Within r2SCAN meta-GGA, Pt₂Cu₃ (R3̄m, rhombohedral) is found to have a mean atomic volume of 13.3 A^3/atom.

Within SevenNet-0 (machine-learned potential), YCo₃B₂ (P6/mmm, hexagonal) is found to have a mean atomic volume of 11.0 A^3/atom. Experimentally, it has a volume of 11.11 Å³/atom (diffraction).

Within DFT (PBEsol), AlB₂PAs₂ (Imm2, orthorhombic) (under uniaxial strain of +2.4% in the [010] direction) is found to have a mean atomic volume of 15.9 A^3/atom.

Within HSE06 hybrid DFT, NiAs-type IrSn (P6₃/mmc, hexagonal) is found to have a mean atomic volume of 19.2 A^3/atom. In experiments on IrSn (P63/mmc), the volume is 19.05 Å³/atom (diffraction).

Within r2SCAN meta-GGA, Sn₂GeSTe₂ (Cm, monoclinic) is found to have a mean atomic volume of 28.9 A^3/atom.

Within B3PW91, CuZn₂AlS₄ (I4̄, tetragonal) is found to have a mean atomic volume of 19.4 A^3/atom.

Within PET-OMAD-S (machine-learned potential), Cd₃STe₂ (P3̄m1, trigonal) is found to have a mean atomic volume of 24.5 A^3/atom.

Within MACE-MPA-0 (machine-learned potential), BaCaAg₂Sn₂ (Imm2, orthorhombic) (-1.5% (100) biaxial strain) is found to have a mean atomic volume of 27.7 A^3/atom.